Computed values

Formula, Space group, System, Method, Remark, Highest optical phonon frequency at Γ [cm⁻¹], measured
Li2O (dilithium oxide), Fm-3m, +2.4% biaxial strain in the (110) plane, AM05, without LO-TO splitting, 518, "unstrained Li2O (antifluorite, Fm-3m): highest zone-centre phonon 520 cm⁻¹ (powder, Raman spectroscopy)"
Y2Cu6B, Fm-3m, -, PBEsol, without LO-TO splitting, 397, -
CsCl-type PdAl, -, +2.25% shear strain between [110] and [001], HSE06, without LO-TO splitting, 244, -
H4PbNCl3, R3, +3.38% shear strain between [1-100] and [0001], r2SCAN, without LO-TO splitting, 3413, -
In4NP2As, Pm, -, r2SCAN, without LO-TO splitting, 490, -
Ti2As, P4/nmm, -, HSE06, without LO-TO splitting, 406, -
N2S3O, Cc, -, r2SCAN+D3(BJ), without LO-TO splitting, 1105, -
BaPdAs2, Cmcm, on the lattice of BaPdSb2, r2SCAN, without LO-TO splitting, 159, -
Nb2Pd3, Immm, +1.5% uniaxial strain along [010], PBEsol, without LO-TO splitting, 209, -
V2O5 (vanadia), P-1, -, PET-OMat-S+D3(BJ) (machine-learned potential), without LO-TO splitting, 979, V2O5 (Pmmn): highest zone-centre phonon 992 cm⁻¹ (Raman spectroscopy)
Rb4GaBr5, I4, -, PET-OMat-S (machine-learned potential), without LO-TO splitting, 112, -
FeRuB2, Imm2, -, PBEsol, without LO-TO splitting, 880, -
BaIn2O4, Fd-3m, -, r2SCAN+D3(BJ), without LO-TO splitting, 604, -
SrAgO2, P4/mmm, +1.6% uniaxial strain along [001], PBEsol, without LO-TO splitting, 568, -
delafossite LaCuO2, -, -, LDA, without LO-TO splitting, 675, "highest zone-centre phonon 652 cm⁻¹ (3-layer polytype, powder, Raman)"
Au2Zn, I4/mmm, -, r2SCAN, without LO-TO splitting, 171, -
MgHgSe2, P-4m2, +3.6% biaxial strain in the (001) plane, HSE06, without LO-TO splitting, 269, -
In2AlBAs4, Amm2, +1.5% biaxial strain in the (001) plane, r2SCAN, without LO-TO splitting, 510, -
ordered Hg0.25Zn0.75Te, R3m, -, PBEsol, without LO-TO splitting, 191, -
Pb3FeNb2O9, P-3m1, -, MACE-MPA-0 (machine-learned potential), without LO-TO splitting, 772, -
SrZrAu2, P4/mmm, on the lattice of SrZrPd2, PET-OMat-S (machine-learned potential), without LO-TO splitting, 164, -
Cu2SnS3, Cc, +1% uniaxial strain along [001], r2SCAN, without LO-TO splitting, 353, -
ordered Zr0.5Ti0.25Hf0.25N, I4/mmm, -, SevenNet-0 (machine-learned potential), without LO-TO splitting, 457, -
CdZnSeTe, I212121, -, Stillinger-Weber (force field), without LO-TO splitting, 302, -
ordered Si0.5Ge0.5O2, Pnc2, -, PBEsol, without LO-TO splitting, 843, -
NbCdBr4, C2/m, on the lattice of NbCdI4, rVV10, without LO-TO splitting, 228, -
MgS (magnesium monosulfide), F-43m, -, PET-MAD-S 1.6+D3(BJ) (machine-learned potential), without LO-TO splitting, 345, MgS (Fm-3m): highest zone-centre phonon 240 cm⁻¹ (infrared spectroscopy)
CuPt4, I4/m, +1.6% biaxial strain in the (001) plane, PET-MAD-S 1.6 (machine-learned potential), without LO-TO splitting, 175, -
Ti2HfMo2, R-3m, -, MACE-MPA-0 (machine-learned potential), without LO-TO splitting, 230, -
ordered In0.4Ga0.6As0.8Sb0.2, Cm, -, PBEsol, without LO-TO splitting, 251, -
Mo3SSe3Te2, P3m1, -, r2SCAN+rVV10, without LO-TO splitting, 364, -
Al2B3N4P, Imm2, -, r2SCAN, without LO-TO splitting, 1030, -